Calculated properties

We ran PBEsol on HfO₂ (#137) (under biaxial strain of +1.6% in the (001) plane) and found that its volume is 11 Å3/atom. When unstrained HfO2 (P21/c) is measured, the volume is 11.53 Å³/atom (diffraction).
When rock-salt CsCl is calculated with PBEsol, the total (electronic + ionic) dielectric constant is 6. Experimentally, CsCl (Pm-3m) has a static permittivity of 7.2 (infrared reflectivity oscillator fit).